Computed values

compound, symmetry, system, method, remark, result, experiment
Na₂HgO₂, I4/mmm, uniaxial [100] strain of -0.5%, PET-OMAD-S+D3(BJ) (machine-learned potential), -, "isotropic average of the lattice thermal conductivity tensor at 300 K 7.176 W/(m K); κ_lat ⊥ c at 300 K 6.628 W/(m K); c-axis component of the lattice thermal conductivity tensor at 300 K 8.271 W/(m K); mean phonon thermal conductivity κph at 300 K, excluding phonon-isotope scattering 7.224 W/(m K)", -
luzonite-type In₀.₂₅Ga₀.₇₅P, -, -, PET-OMAD-S (machine-learned potential), -, "isotropic average of the lattice thermal conductivity tensor at 300 K 48.35 W/(m K); mean phonon thermal conductivity κph at 300 K, excluding phonon-isotope scattering 50.57 W/(m K)", -
ordered LaOBr₀.₅I₀.₅, P4mm, -, PET-OMat-S+D3(BJ) (machine-learned potential), -, "isotropic average of the lattice thermal conductivity tensor at 300 K 4.002 W/(m K); κ_lat ⊥ c at 300 K 5.515 W/(m K); c-axis component of the lattice thermal conductivity tensor at 300 K 0.977 W/(m K); mean phonon thermal conductivity κph at 300 K, excluding phonon-isotope scattering 4.016 W/(m K)", -
MgZn₂Se₃, I-4m2, -1% isotropic strain within the (001) plane, PET-OMat-S (machine-learned potential), -, "isotropic average of the lattice thermal conductivity tensor at 300 K 11.61 W/(m K); κ_lat ⊥ c at 300 K 12.97 W/(m K); mean phonon thermal conductivity κph at 300 K, excluding phonon-isotope scattering 12.13 W/(m K)", "unstrained MgZn2Se3 (alloy, P63mc): thermal conductivity 2.287 W/(m K) (295 K, photopyroelectric calorimetry)"
Mg6ZnO7, I4/mmm, +0.8% biaxial strain in the (110) plane, DFT (r2SCAN), -, "isotropic average of the lattice thermal conductivity tensor at 300 K 20.84 W/(m K); κ_lat ⊥ c at 300 K 24.57 W/(m K); mean phonon thermal conductivity κph at 300 K, excluding phonon-isotope scattering 21.91 W/(m K)", -
ordered Mg₀.₅Zn₀.₅S, P3m1, uniaxial [1-100] strain of +3%, PET-MAD-S 1.6 (machine-learned potential), -, "isotropic average of the lattice thermal conductivity tensor at 300 K 16.61 W/(m K); κ_lat ⊥ c at 300 K 17.99 W/(m K); c-axis component of the lattice thermal conductivity tensor at 300 K 13.84 W/(m K); mean phonon thermal conductivity κph at 300 K, excluding phonon-isotope scattering 17.37 W/(m K)", -
wurtzite HgTe, -, -, DFT (r2SCAN), doubtful, "isotropic average of the lattice thermal conductivity tensor at 300 K 0.798 W/(m K); κ_lat ⊥ c at 300 K 0.754 W/(m K); mean phonon thermal conductivity κph at 300 K, excluding phonon-isotope scattering 0.799 W/(m K)", "HgTe (F-43m): thermal conductivity 2.5 W/(m K) (300 K); HgTe (sphalerite, F-43m): thermal conductivity 2 W/(m K) (300 K)"
ZnSnN₂, R3m, -, PET-MAD-S 1.6 (machine-learned potential), -, "isotropic average of the lattice thermal conductivity tensor at 300 K 50.64 W/(m K); κ_lat ⊥ c at 300 K 57.70 W/(m K); c-axis component of the lattice thermal conductivity tensor at 300 K 36.51 W/(m K); mean phonon thermal conductivity κph at 300 K, excluding phonon-isotope scattering 61.20 W/(m K)", -
low quartz (SiO₂), -, at 4 GPa, PET-OMat-S (machine-learned potential), -, "isotropic average of the lattice thermal conductivity tensor at 300 K 9.955 W/(m K); κ_lat ⊥ c at 300 K 7.024 W/(m K); c-axis component of the lattice thermal conductivity tensor at 300 K 15.82 W/(m K); mean phonon thermal conductivity κph at 300 K, excluding phonon-isotope scattering 9.985 W/(m K)", "SiO2 (low-quartz, P3121) at ambient pressure: thermal conductivity 7.6 W/(m K) (298 K, average over crystal directions); SiO2 (quartz, P3121) at ambient pressure: thermal conductivity 12 W/(m K) (along c, normal conditions); SiO2 (α-quartz, P3121) at ambient pressure: thermal conductivity 6.23 W/(m K) (single crystal, in the basal plane, 323 K)"
B4SbAs3, P-43m, -, PET-MAD-S 1.6 (machine-learned potential), -, "isotropic average of the lattice thermal conductivity tensor at 300 K 287.8 W/(m K); mean phonon thermal conductivity κph at 300 K, excluding phonon-isotope scattering 331.4 W/(m K)", -
rocksalt MgS, -, -, DFT (r2SCAN), -, "isotropic average of the lattice thermal conductivity tensor at 300 K 17.64 W/(m K); mean phonon thermal conductivity κph at 300 K, excluding phonon-isotope scattering 18.65 W/(m K)", -
KLiMgSe₂, I-4m2, -, DFT (r2SCAN), doubtful: two programs disagree under PBEsol, "isotropic average of the lattice thermal conductivity tensor at 300 K 1.625 W/(m K); κ_lat ⊥ c at 300 K 2.090 W/(m K); mean phonon thermal conductivity κph at 300 K, excluding phonon-isotope scattering 1.673 W/(m K)", -
ferroselite (FeSe₂), -, +2% isotropic strain within the (010) plane, PET-OMAD-S (machine-learned potential), -, "isotropic average of the lattice thermal conductivity tensor at 300 K 20.58 W/(m K); mean phonon thermal conductivity κph at 300 K, excluding phonon-isotope scattering 23.76 W/(m K)", "unstrained FeSe2 (Pnnm): thermal conductivity 7.96 W/(m K) (polycrystal, 99.7% dense, 300 K, less the electrons' part, laser flash)"
chalcopyrite ZnSiP2, I-42d, -, PET-OMAD-S (machine-learned potential), -, "isotropic average of the lattice thermal conductivity tensor at 300 K 28.79 W/(m K); κ_lat ⊥ c at 300 K 28.63 W/(m K); c-axis component of the lattice thermal conductivity tensor at 300 K 29.11 W/(m K); mean phonon thermal conductivity κph at 300 K, excluding phonon-isotope scattering 29.88 W/(m K)", -
Mg2SeS, P-4m2, 3 + 3 superlattice, PET-OMat-S (machine-learned potential), -, "isotropic average of the lattice thermal conductivity tensor at 300 K 11.73 W/(m K); κ_lat ⊥ c at 300 K 13.74 W/(m K); c-axis component of the lattice thermal conductivity tensor at 300 K 7.701 W/(m K); mean phonon thermal conductivity κph at 300 K, excluding phonon-isotope scattering 12.33 W/(m K)", -
AlB₃N₄, P-4m2, uniaxial [110] strain of +3%, PET-OMat-S (machine-learned potential), -, "isotropic average of the lattice thermal conductivity tensor at 300 K 171.2 W/(m K); κ_lat ⊥ c at 300 K 201.6 W/(m K); c-axis component of the lattice thermal conductivity tensor at 300 K 110.4 W/(m K); mean phonon thermal conductivity κph at 300 K, excluding phonon-isotope scattering 190.3 W/(m K)", -